Simulation summary

1. copper tin telluride (Cu₂SnTe₃) [Cm], silicon substituting for copper, 1 in 10: HSE substitution energy E_sub 2.54 eV
2. MnAu₂Zn intermetallic, slab model of the (110) surface, about 9 Å thick, with Pd for the outermost Au: HSE net magnetic moment μ 1.18 μ_B/atom
3. molybdenum vanadium sulfide (MoVS₄), 2D slab: HSE E_vac − EF 6.14 eV
4. Rh₃In intermetallic [Pmmn], (100) surface, 4.5 Å film: HSE D(E) averaged from about 0.2 eV below to about 0.2 eV above EF 0.453 states/eV per atom
5. Ag2 Se3 Si1 [P2₁/c], antimony substituting for selenium (4-fold site), 1 in 12: HSE computed maximum gap around the Fermi energy 0.962 eV, computed energy separation between the highest filled and lowest empty states 0.962 eV, total spin magnetic moment of the cell 1 μ_B, maximum atom-resolved spin moment 0.460 μ_B
6. HgMoNiIr [I4/mmm]: PET-OMat-S (machine-learned potential) E_form 0.07 eV per atom
7. AlB2-type yttrium diboride, palladium substituting for yttrium, 1 in 18: r²SCAN D(E) averaged from about 0.4 eV below to about 0.4 eV above EF 0.283 states/eV per atom
8. thallium mercury tin selenide (Tl₂HgSnSe₄) [I-42m], silver substituting for mercury, 1 in 4: HSE computed maximum gap around the Fermi energy 1.149 eV, computed energy separation between the highest filled and lowest empty states 0.000 eV [expt.: undoped Tl2HgSnSe4 (I-42m): band gap 1.26 eV]
9. tantalum vanadium oxide (TaVO₅) [Pnma], ruthenium substituting for vanadium, 1 in 4: LC-ωPBE computed energy separation between the highest filled and lowest empty states 7.157 eV, total spin magnetic moment of the cell 1 μ_B, maximum atom-resolved spin moment 0.495 μ_B
10. C1 Ge2 Si7 [R3m]: GGA-PBEsol V/N 18.5 Å³ per atom
11. YNiZn₄ intermetallic [P-6m2]: BEEF-vdW D(E) averaged from about 0.4 eV below to about 0.4 eV above EF 0.549 states/eV per atom
12. rocksalt strontium polonide: r²SCAN E_form -1.78 eV per atom
13. Rh [Fm-3m], Ni substituting for Rh, 1 in 27: r²SCAN length of lattice vector a 3.791 angstrom, mean distance between the dopant and its 12 nearest neighbours 2.670 angstrom, per-atom volume change ΔV/V0 -0.703 %
14. RhAl3S6 [R-3], (11-20) surface, 9.0 Å film: HSE electron affinity χ 5.54 eV
15. tantalum pentoxide (Ta₂O₅) [Pmmn], indium substituting for tantalum, 25% In: GGA-PBEsol (remark: doubtful: the moment doesn't fit the electron count, so bands are partly filled on this k-mesh) total spin magnetic moment of the cell 1.48 μ_B, maximum atom-resolved spin moment 0.729 μ_B
16. Sr3As2 [P-3m1]: GGA-PBEsol (remark: doubtful) εs 17.7
17. Ta₆Mo₅Co intermetallic [Immm]: EAM (force field) bulk modulus 200 GPa
18. CoPtCu2 [P4mm], (110) surface, 5.6 Å film: HSE E_vac − EF 4.76 eV
19. SrMg2Bi2 [P-1], Na substituting for Sr, 1 in 5: TM (remark: doubtful: it includes the strain energy of another functional's geometry) substitution energy E_sub 1.34 eV
20. scandium lead germanide (Sc₄Pb₅Ge₃) [Cm]: optPBE-vdW V/N 23.9 Å³ per atom
21. zirconium vanadium carbide (ZrV₃C₄) [R-3m], (11-20) surface, 7.5 Å film: GGA-PBEsol surface energy γ 3.10 J/m^2
22. Co₅Pd₂ intermetallic [C2/m]: HSE computed bandgap 0.00 eV
23. calcium zinc cadmium silicide (Ca₈Zn₃CdSi₄) [Pm-3m]: optB88-vdW (remark: doubtful: it includes the strain energy of another functional's geometry) E_form -0.49 eV per atom
24. Cr [Pm-3n], (001) surface, 10.7 Å film: MACE-MPA-0 (machine-learned potential) surface energy γ 3.06 J/m^2 [expt.: Cr (Im-3m): mean surface energy 2.3 J/m² (solid at melting point)]